With vdW-DF-cx, we obtain for orthorhombic SeSi (Cmcm, #63) a volume of 24.6 Å³/atom. Calculations on orthorhombic Ni3Si2 (Pnma, #62) with GGA-PBEsol yield a volume of 11.5 Å³/atom. Experiment gives O8Pb3V2 (R-3m) a volume of 16.27 Å³/atom (diffraction). Calculations on palmierite-type O8Pb3V2 with r²SCAN yield a volume of 14.5 Å³/atom. Calculations on Ti4Co7Si4 (C2/c) with r²SCAN yield a volume of 12.0 Å³/atom. Calculations on orthorhombic Co3Ge2 (Pnma, #62) with GGA-PBEsol yield a volume of 12.0 Å³/atom. Measurements on BCr2 (I4/mcm) find a volume of 9.67 Å³/atom (diffraction). Calculations on tetragonal BCr2 with r²SCAN yield a volume of 9.2 Å³/atom. In experiments on CaTiO3 (Pnma), the volume is 11.18 Å³/atom (diffraction). With HSE06, we obtain for CaTiO3 (R3c) a volume of 11.3 Å³/atom. Calculations on orthorhombic CoHfP (Pnma, #62) with r²SCAN yield a volume of 13.4 Å³/atom.